DFT results

At the r2SCAN meta-GGA level, AuNa3O2 (space group No. 136) shows a theoretical bandgap of 2.06 eV.
At the r2SCAN+rVV10 level, LaAuO (space group P4/nmm) shows a theoretical bandgap of 0.42 eV.
According to r2SCAN meta-GGA, Fe3CuNa2O8 (space group No. 12) has a theoretical bandgap of 0.17 eV.
According to r2SCAN meta-GGA, Lu2O3 (space group No. 167) has a theoretical bandgap of 4.60 eV. In the lab, Lu2O3 (cubic, Ia-3) shows a band gap of 5.8 eV.
According to r2SCAN meta-GGA, SnRhHf (space group No. 189) has a theoretical bandgap of 0.00 eV.
According to DFT (PBE), PdHfSi (space group No. 62) has a theoretical bandgap of 0.00 eV.
According to HSE06 hybrid DFT, BeTe (space group No. 186) has a theoretical bandgap of 2.90 eV. Experimentally, BeTe (zinc blende, F-43m) has a band gap of 2.8 eV (300 K, indirect, optical reflection).
According to DFT (PBE), Ta3SiB4 (space group No. 47) has a theoretical bandgap of 0.00 eV.
At the r2SCAN meta-GGA level, TmAlCO (space group P63mc) (remark: 4f levels left out) shows a theoretical bandgap of 1.76 eV.
At the r2SCAN+rVV10 level, La3O4I (space group No. 123) shows a theoretical bandgap of 3.22 eV.
At the r2SCAN0 level, BeCsF3 (space group No. 221) shows a theoretical bandgap of 8.89 eV.
According to HSE06 hybrid DFT, GaTlF6 (space group No. 148) has a theoretical bandgap of 5.00 eV.
According to HSE06 hybrid DFT, MgAgAs-type PbAuY has a theoretical bandgap of 0.00 eV.
At the HSE06 hybrid DFT level, In2HgSe4 (space group No. 82) shows a theoretical bandgap of 1.45 eV. Experiment gives it a band gap of 1.58 eV (experimental column of Table 2).
At the DFT (PBE) level, IrZr (space group No. 62) shows a theoretical bandgap of 0.00 eV.
At the r2SCAN+U level, MnBeSiO4 (space group No. 7) shows a theoretical bandgap of 4.16 eV.
At the r2SCAN+rVV10 level, TaTi3S2 (space group No. 99) shows a theoretical bandgap of 0.00 eV.
According to r2SCAN+U, MnNaF3 (space group No. 70) has a theoretical bandgap of 3.42 eV.
At the HSE06 hybrid DFT level, HfMgCs2Te4 (space group No. 21) shows a theoretical bandgap of 2.37 eV.
According to HSE06 hybrid DFT, Tl5S2Br (space group No. 140) has a theoretical bandgap of 0.74 eV.
According to r2SCAN meta-GGA, Cs2P4O11 (space group No. 1) has a theoretical bandgap of 5.79 eV.
According to evGW0, K2RbAs7 (space group No. 2) has a theoretical bandgap of 2.60 eV.
According to HSE06 hybrid DFT, Nb5Li11Na4O20 (space group No. 82) has a theoretical bandgap of 6.63 eV.
At the r2SCANh level, Cu2Li4Se3 (space group No. 164) shows a theoretical bandgap of 2.30 eV.
According to HSE06 hybrid DFT, CoCl (space group No. 194) has a theoretical bandgap of 1.75 eV.
At the r2SCAN meta-GGA level, IrWB6 (space group No. 156) (without spin polarization) shows a theoretical bandgap of 0.00 eV.
At the HSE06 hybrid DFT level, Cu2Si2O5 (space group No. 2) shows a theoretical bandgap of 3.81 eV.
At the DD-r2SCANH with spin-orbit coupling level, pyrargyrite Ag3SbS3 (space group No. 161) shows a theoretical bandgap of 1.57 eV. Experimentally, it has a band gap of 1.77 eV (single crystal, thermal gap from intrinsic conductivity, conductivity vs temperature).
According to HSE06 hybrid DFT, CdBiO2I (space group No. 107) has a theoretical bandgap of 2.52 eV. Experiment gives CdBiO2I (alloy, I4/mmm) a band gap of 2.52 eV (nanostructure, optical absorption edge).
According to r2SCAN meta-GGA, LuGdEuO4 (space group No. 36) has a theoretical bandgap of 0.09 eV.
According to r2SCAN meta-GGA, CoMnCa2Si2 (space group No. 129) has a theoretical bandgap of 0.00 eV.
According to r2SCAN meta-GGA, NiPb2Bi4 (space group I4/mmm) has a theoretical bandgap of 0.00 eV.